Simulation summary

Crystal; Space group; Case; Functional; Remark; Result; lab value
TiIrCoPt; F-43m; -; r2SCAN+rVV10; -; magnetic moment per atom 0.44 μB per atom; -
MnIr₈; I4/mmm; -; r2SCAN; -; magnetic moment per atom 0.15 μB per atom; -
Ba₂IrO₄; I4/mmm; -; BEEF-vdW; -; ΔEf -1.98 eV atom⁻¹; -
Ba₂CaTaO₆; C2/m; -; PBEsol; -; electronic density of states near the Fermi level (within about 0.2 eV) 0.969 states/eV per atom; -
Ba₃Ga₂O₆; R-3c; -; r2SCAN; -; ΔEf -2.54 eV atom⁻¹; -
Ba3Lu2Se6; I4/mmm; -; HSE06; -; theoretical band gap Eg 2.03 eV; -
CaCu₃SiGe₃O₁₂; R-3; -; HSE06; -; theoretical band gap Eg 4.19 eV; -
CsHgTlCl6; P312; +1% uniaxial strain along [11-20]; r2SCAN; -; cell volume per atom 35.4 A^3/atom; -
Mg4Zn3O7; R3m; -; PBEsol; -; electron effective mass 0.32 m_e; -
Sr₂CoGe; R3m; -1% [0001] uniaxial strain; PET-OMat-S (machine-learned potential); -; cell volume per atom 31.1 A^3/atom; -
TiTa2CoAl8; Pmm2; -; r2SCAN; -; ΔEf -0.30 eV atom⁻¹; -
Ge2SeTe; P21/m; +3.38% shear strain between [100] and [010]; r2SCAN+rVV10; -; "E(ε) − E(0) 4.712 meV/atom; shear component of the stress tensor 1.720 GPa"; -
Ba₂SnO₂S₂; P2₁/m; -; PBEsol; -; cell volume per atom 22.7 A^3/atom; -
Mn₃CoRuGe₃; P6₃22; -; MS-B86bl; -; "electronic density of states near the Fermi level (within about 0.4 eV) 0.653 states/eV per atom; spin polarization near the Fermi level -36.91 %; maximum spin magnetic moment on a single atom 3.378 μB"; -
V3Al2; P4/mbm; at 10 GPa; LDA; -; cell volume per atom 13.0 A^3/atom; -
Ge2SSe; R3m; -; HISS+SOC; -; theoretical band gap Eg 0.72 eV; Ge2SSe (alloy, Pnma): band gap = 1.38 eV (polarised absorption and photoreflectance)
Rb2MoBr6; Fm-3m; -; PBEsol; -; cell volume per atom 31.2 A^3/atom; -
Sr₅PbTe₆; P-31m; -; r2SCAN0; -; theoretical band gap Eg 3.59 eV; -
BaCaRuInO₆; F-43m; -; r2SCAN; not the ground state; maximum spin magnetic moment on a single atom 1.766 μB; -
SrAg₄Ge₃; P4/mmm; -; r2SCAN; -; "calculated density 7.376 g/cm^3; ⟨dNN⟩ 2.701 Å; lattice parameter a 4.464 Å; c lattice constant 8.325 Å; ⟨d⟩ from the Ag site to its 5 NNs 2.734 Å"; -
CuInSn; F-43m; -; LAK; -; cell volume per atom 22.8 A^3/atom; -
Ta₃Al₄; Immm; -; PBEsol; -; ΔEf -0.17 eV atom⁻¹; -
TaW4MoN6; P3m1; -; r2SCAN-L; -; theoretical band gap Eg 0.00 eV; -
Sc4LiCu2Zn; R-3m; -; r2SCAN; -; K0 74 GPa; -
SrCa₄Ag₅; P4/mmm; +1% (001) biaxial strain, out-of-plane dimension fixed; PET-OMat-S (machine-learned potential); -; "E(ε) − E(0) 1.232 meV/atom; half-trace of the in-plane stress tensor (compression negative) 0.726 GPa"; -
K₂LiAg₃V₂O₈; P-4; -2% (001) biaxial strain; GW (G0W0 from r2SCAN); -; theoretical band gap Eg 3.43 eV; -
Sc₃CoPt₂; P4/mmm; -; LDA; -; magnetic moment per atom 0.04 μB per atom; -
alpha′-CoFe; -; -0.8% [001] uniaxial strain; WC; -; "electronic density of states near the Fermi level (within about 0.2 eV) 0.820 states/eV per atom; average Fermi velocity 3.656 10⁵ m/s; spin polarization near the Fermi level -61.82 %; maximum spin magnetic moment on a single atom 2.730 μB"; unstrained CoFe (Pm-3m): ordered moment = 2.9 μB (for Fe, ordered alloy, neutron diffraction and magnetometer)
V₁₀FeCo; I4/mmm; -; r2SCAN; doubtful; "electronic density of states near the Fermi level (within about 0.4 eV) 1.010 states/eV per atom; spin polarization near the Fermi level -12.09 %; maximum spin magnetic moment on a single atom 1.852 μB"; -
In₂Ga₂BAs₅; R3m; -; PBEsol; -; ΔEf -0.02 eV atom⁻¹; -
ScZrCoZn; P4mm; -; r2SCAN; -; "electronic density of states near the Fermi level (within about 0.2 eV) 0.608 states/eV per atom; average Fermi velocity 3.082 10⁵ m/s; spin polarization near the Fermi level 1.58 %; maximum spin magnetic moment on a single atom 1.472 μB"; -
ScTaMn₄; P4/mmm; -; OFR2; doubtful; cell volume per atom 14.0 A^3/atom; -